Simulation summary

Task: estimate the LDA result for orthorhombic Co2Cu3Pt (No. 38).
Answer: net magnetization 0.58 μB per atom

Task: estimate the GGA-PBEsol result for tetragonal CuFe3Ir4 (No. 123) (remark: not the ground state).
Answer: volume per atom 12.5 Å^3/atom

Q: What does GGA-PBEsol give for tetragonal PSU (No. 129)?
A: The enthalpy of formation is -1.20 eV atom⁻¹.

Q: What does r²SCAN give for orthorhombic ordered IrRh2Al1.5Ga1.5 (No. 47) (2 + 2 superlattice)?
A: The mean interatomic distance between aluminum and its 8 nearest neighbouring atoms is 2.588 Å.

Q: What does GGA-PBEsol give for tetragonal Ba2FHI2 (No. 115) (1 + 1 superlattice)?
A: The enthalpy of formation is -2.21 eV atom⁻¹.

Q: What does BEEF-vdW give for Co2PtPdCuSi (P-4m2) (2 + 2 superlattice) (remark: doubtful: it includes the strain energy of another functional's geometry)?
A: The enthalpy of formation is 0.09 eV atom⁻¹.

Q: What does GGA-PBEsol give for monoclinic ordered Nb2Te2Se0.5S0.5 (No. 10) (2 + 2 superlattice)?
A: The volume per atom is 21.7 Å^3/atom.

Q: What does HSE06 give for monoclinic LaLuO3 (No. 13) (2 + 2 superlattice)?
A: The conduction-band effective mass is 1.45 mₑ.

Task: estimate the HSE06 result for tetragonal Co3Pt (No. 139) (remark: doubtful: it includes the strain energy of another functional's geometry).
Answer: enthalpy of formation -0.18 eV atom⁻¹

Q: What does rVV10 give for tetragonal Fe3NiPd2Pt2 (No. 107) (1 + 1 superlattice)?
A: The volume per atom is 14.1 Å^3/atom.

When B3V2 (Cmcm) is measured, the volume is 8.41 Å³/atom (diffraction).
Q: What does r²SCAN give for orthorhombic B3V2 (No. 63)?
A: The volume per atom is 8.2 Å^3/atom.

Task: estimate the MN15-L result for tetragonal ordered Al0.5Ga0.5Te (No. 129) (4 + 4 superlattice).
Answer: density of states N(E) averaged over approximately EF ± 0.4 eV 0.414 states/eV per atom

Q: What does r²SCAN give for hexagonal ordered AlAs0.5P0.5 (No. 187) (3 + 3 superlattice)?
A: The compression modulus is 103 GPa.

Q: What does r²SCAN+D3(BJ) give for a sheet of SnAsSe3 (two layers, parallel, Se over Se)?
A: The density of states N(E) averaged over approximately EF ± 0.2 eV is 0.489 states/eV per atom and the interlayer binding energy Eb of the two sheets is 0.225 J/m².

Task: estimate the GGA-PBEsol result for tetragonal Fe3NiPt4 (No. 139).
Answer: polycrystalline shear modulus in the Voigt-Reuss-Hill approximation 107.4 GPa, VRH Young's modulus 279.8 GPa, C11 335.6 GPa, C12 199.6 GPa, C13 180.2 GPa and C33 330.2 GPa

Q: What does GGA-PBEsol give for orthorhombic Hf2RuTa2W (No. 25) (2 + 2 superlattice)?
A: The enthalpy of formation is -0.17 eV atom⁻¹.

Task: estimate the r²SCAN result for BaCuGe2 (Cmcm).
Answer: cell parameter a 4.691 Å, b-axis lattice constant 18.08 Å, lattice constant c 4.284 Å, crystallographic density Dx 6.327 g/cm^3, mean nearest-neighbour distance 2.716 Å and mean interatomic distance between barium and its 15 nearest neighbouring atoms 3.465 Å

Task: estimate the SOGGA result for hexagonal Br6CdCs2Mn (No. 187) (2 + 2 superlattice) (remark: not the ground state).
Answer: enthalpy of formation -1.35 eV atom⁻¹

Task: estimate the rVV10 result for a sheet of SnAt2 (two layers, turned 180°, At over At).
Answer: interlayer binding energy Eb of the two sheets 0.185 J/m²

Task: estimate the r²SCAN+SOC result for orthorhombic Ca2CdPt2 (No. 71).
Answer: density of states N(E) averaged over approximately EF ± 0.4 eV 0.383 states/eV per atom

Task: estimate the MS-PBEl result for Nb2Fe (I4/mcm) (remark: doubtful: it includes the strain energy of another functional's geometry).
Answer: enthalpy of formation -0.02 eV atom⁻¹

Experimentally, MnCo2Ge (Fm-3m) has an ordered moment of 3.25 μB (for Mn, XMCD).
Q: What does GGA-PBEsol give for MnCo2Ge (Fm-3m)?
A: The density of states N(E) averaged over approximately EF ± 0.4 eV is 0.405 states/eV per atom, the spin polarization around the Fermi energy is 60.54 %, the maximum atom-resolved spin moment is 2.995 Bohr magnetons, the E_MAE (easy axis > 0) is 0.000 meV per atom, the MAE per unit volume (positive for easy-axis anisotropy) is 0.000 MJ/m³ and the orbital magnetic moment of the most magnetic element is 0.016 Bohr magnetons.

Task: estimate the PET-OMat-S (machine-learned potential) result for orthorhombic Fe3Ge2Mn3 (No. 47) (1 + 1 superlattice).
Answer: enthalpy of formation -0.10 eV atom⁻¹

Task: estimate the r²SCAN result for orthorhombic NiPtSc3Ti (No. 51) (2 + 2 superlattice).
Answer: density of states N(E) averaged over approximately EF ± 0.4 eV 0.898 states/eV per atom

Q: What does r²SCAN give for LiMgIr4Sn4 (Pmm2) (1 + 1 superlattice)?
A: The mean interatomic distance between lithium and its 12 nearest neighbouring atoms is 2.921 Å.

Q: What does LAK give for LiNbO3-type ZnGeO3 (R3c)?
A: The volume per atom is 9.7 Å^3/atom.

Q: What does GGA-PBEsol give for trigonal Cu2NbNi2Ti (No. 164)?
A: The density of states N(E) averaged over approximately EF ± 0.4 eV is 0.890 states/eV per atom.

Q: What does EAM (force field) give for Au2Ti (Cmcm)?
A: The compression modulus is 135 GPa.

Task: estimate the mBEEF result for hexagonal GaPt2V (No. 194).
Answer: net magnetization 0.34 μB per atom

Task: estimate the HISS result for MoNi3Cu2Pd2 (Pm) (2 + 2 superlattice).
Answer: calculated band-gap energy 0.00 eV

Task: estimate the HSE06 result for triclinic ordered Hf1.5Zr1.5Pt2Ni (No. 2) (2 + 2 superlattice).
Answer: enthalpy of formation -0.99 eV atom⁻¹

Task: estimate the LDA result for cubic Co4FeW (No. 216).
Answer: net magnetization 0.76 μB per atom